Computed values

C4H8N2O2Se (P-1)
functional: PET-MAD-S 1.6+D3(BJ) (machine-learned potential)
volume per atom: 10 Å^3/atom

P4SO6 (P21/c), at 1 GPa
functional: PET-OMat-S+D3(BJ) (machine-learned potential)
volume per atom: 15 Å^3/atom

MnNiPd4 (P-1)
functional: r2SCAN
remark: doubtful
volume per atom: 14 Å^3/atom

HfZr2Co9 (R-3m), -2% biaxial strain in the (0001) plane
functional: MACE-MPA-0 (machine-learned potential)
volume per atom: 13 Å^3/atom

Cd4CsKNa2P4 (I4mm)
functional: N12
volume per atom: 26 Å^3/atom

AlAsCo2Ta2 (Pmm2)
functional: MACE-MPA-0 (machine-learned potential)
volume per atom: 16 Å^3/atom

cadmium sulphide (P63mc)
functional: MACE-MPA-0 (machine-learned potential)
volume per atom: 26 Å^3/atom
observed: CdS (F-43m): volume = 24.81 Å³/atom (diffraction)

GePdS4 (P2/m)
functional: r²SCAN+D3(BJ)
volume per atom: 19 Å^3/atom

Hf4Pd2AgAu5 (I4mm), I4mm order with 40% unlike pairs
functional: r2SCAN
volume per atom: 18 Å^3/atom

GaHgLa (P63/mmc)
functional: r2SCAN
volume per atom: 26 Å^3/atom

OsTlBr6 (R-3m), -0.75% uniaxial strain along [11-20]
functional: r2SCAN
volume per atom: 32 Å^3/atom

Cd2MgS3 (Cc)
functional: r2SCAN
volume per atom: 24 Å^3/atom